First-principles data

MoN (P63/mmc) | HSE | calculated electronic band gap: 0.00 eV [measured: MoN (hexagonal, ordered, P63mc): band gap 0 eV (a metal, no gap)]
MgCd2S2Te (P3m1, no. 156) | r²SCAN | calculated electronic band gap: 0.62 eV
Pb4S2SeTe (C2/m) | TM | calculated electronic band gap: 0.56 eV
Al2PAs (P-4m2, no. 115), at 2 GPa | HSE | calculated electronic band gap: 1.89 eV
strontium oxide (SrO2) (Cmcm, no. 63) | TM (remark: doubtful: it relaxed to a cell whose proportions differ from the given one's by over 8%) | calculated electronic band gap: 2.43 eV
Zn5SSe4 (R3m, no. 160), +2.4% biaxial strain in the (11-20) plane | GW (G0W0@PBEsol) | calculated electronic band gap: 2.13 eV [measured: ZnS0.2Se0.8 (P63mc): band gap 2.84 eV (nanostructure, UV-vis absorption edge)]
intermetallic CoCuAl (P4/nmm, no. 129) | optB88-vdW | calculated electronic band gap: 0.00 eV
anticotunnite Li2O | HSE | calculated electronic band gap: 7.41 eV [measured: Li2O (Fm-3m): band gap 8.0 eV (single crystal)]